Task: estimate the HSE06 result for Cu3GaS4 (#121).
Answer: volume 18.4 Å³/atom

Q: What does r2SCAN give for Au2TiAl (#225)?
A: The volume is 16.5 Å³/atom.

Task: estimate the r2SCAN result for Ca2Pt2Ge (#15).
Answer: volume 21.0 Å³/atom

Task: estimate the r2SCAN+rVV10 result for Hf3AuN (#221).
Answer: volume 16.7 Å³/atom

Q: What does r2SCAN give for HfZrN2 (#166)?
A: The volume is 11.8 Å³/atom.

Task: estimate the vdW-DF-cx result for Sb4(BO4)(PO4)3 (#8).
Answer: volume 12.2 Å³/atom

Task: estimate the r2SCAN+U result for ZnNi15Si8O32 (#12).
Answer: volume 9.4 Å³/atom

Q: What does HSE06 give for BaScO3 (Pm-3m)?
A: The volume is 14.6 Å³/atom.

When Pt5Se4 (P21/c) is measured, the volume is 18.35 Å³/atom (diffraction).
Q: What does r2SCAN give for Pt5Se4 (P21/c)?
A: The volume is 18.8 Å³/atom.

Q: What does PBE0 give for Ca7PdF16 (R-3m)?
A: The volume is 13.6 Å³/atom.

Q: What does r2SCAN give for Cu6InGe (#25)?
A: The volume is 13.1 Å³/atom.

Task: estimate the r2SCAN result for Ti2B3 (#63).
Answer: volume 9.3 Å³/atom

Task: estimate the vdW-DF3-opt2 result for CdSb4Te7 (#164).
Answer: volume 31.7 Å³/atom

Task: estimate the r2SCAN result for MnFe6Co (#166).
Answer: volume 12.0 Å³/atom

Q: What does r2SCAN+rVV10 give for YbPtSb (F-43m)?
A: The volume is 23.3 Å³/atom.

Q: What does r2SCAN+rVV10 give for ZrTi3N4 (#221)?
A: The volume is 10.2 Å³/atom.